Hg3Po2Br2 (I213) / r2SCAN+rVV10 / calculated min. direct gap (incl. SOC): 1.25 eV
sodium indium tungstate (P2/c, No. 13) / r2SCAN / calculated min. direct gap (incl. SOC): 3.72 eV
half-Heusler HfPtGe / r2SCAN / calculated min. direct gap (incl. SOC): 1.41 eV
F12 Sb2 Xe1 (P21, No. 4) / r2SCAN+rVV10 / calculated min. direct gap (incl. SOC): 3.20 eV
yttrium tantalate (P21/c, No. 14) / r2SCAN / calculated min. direct gap (incl. SOC): 3.25 eV [experimental value: YTaO4 (C2/c): band gap 5.0 eV (transmittance)]
CdBeTe2 (Pmc21) / r2SCAN+rVV10 / calculated min. direct gap (incl. SOC): 1.87 eV
tin(II) fluoride (P42/mnm, No. 136) / r2SCAN / calculated min. direct gap (incl. SOC): 2.84 eV
I6 Li1 Rb1 Ti1 (P312, No. 149) / r2SCAN+rVV10 / calculated min. direct gap (incl. SOC): 0.96 eV
Ag1 Cu1 Te3 Ti1 (C2/m, No. 12) / r2SCAN+rVV10 / calculated min. direct gap (incl. SOC): 0.24 eV
Bi2 In1 O7 Ta1 (Imma, No. 74) / r2SCAN / calculated min. direct gap (incl. SOC): 2.15 eV [experimental value: Bi2 In1 O7 Ta1 (Fd-3m): band gap 2.81 eV]
I2 K4 O1 (I4/mmm, No. 139) / r2SCAN+rVV10 / calculated min. direct gap (incl. SOC): 1.73 eV
SnSi2As4 (P-42m) / r2SCAN / calculated min. direct gap (incl. SOC): 0.20 eV
Mg1 O7 P2 Sn1 (P-1, No. 2) / r2SCAN / calculated min. direct gap (incl. SOC): 3.85 eV
K4 O5 Te1 (I4, No. 79) / r2SCAN / calculated min. direct gap (incl. SOC): 2.40 eV
Na2 O4 Sr1 Th1 (P2/m, No. 10) / r2SCAN / calculated min. direct gap (incl. SOC): 4.09 eV
I2 Pb3 Te2 (C2/m, No. 12) / r2SCAN+rVV10 / calculated min. direct gap (incl. SOC): 0.66 eV
LiTlRhF6 (Cmm2) / r2SCAN / calculated min. direct gap (incl. SOC): 0.63 eV
Br6 Hg1 Li2 Pb1 (R3, No. 146) / r2SCAN+rVV10 / calculated min. direct gap (incl. SOC): 2.31 eV
SrGeTeO6 (P312) / r2SCAN / calculated min. direct gap (incl. SOC): 4.19 eV
CsBiSeS (R3m) / r2SCAN+rVV10 / calculated min. direct gap (incl. SOC): 1.34 eV
Ac1 Li1 N3 Nb1 (C2/c, No. 15) / r2SCAN / calculated min. direct gap (incl. SOC): 1.55 eV
C18H11BrN3O4Re (P-1, No. 2) / r2SCAN+rVV10 / calculated min. direct gap (incl. SOC): 2.09 eV
Bi1 Cs1 O6 U1 (Imma, No. 74) / r2SCAN / calculated min. direct gap (incl. SOC): 1.28 eV
Ba2 O5 Te2 (Pm, No. 6) / r2SCAN / calculated min. direct gap (incl. SOC): 1.10 eV